1. BaBi₂Al₂O₇ (space group R32), biaxial ε∥ = +1.5%, (0001) plane: HSE06+BSE lowest direct exciton binding energy 0.789 eV, energy of the first bright exciton 3.910 eV, real part of the complex refractive index at 589 nm with excitonic effects 2.010
2. HgTe (mercury(II) telluride) (space group P4₂/mnm): r²SCAN average volume per atom 37.5 Å3/atom [experiment: HgTe (F-43m): volume = 33.85 Å³/atom (diffraction)]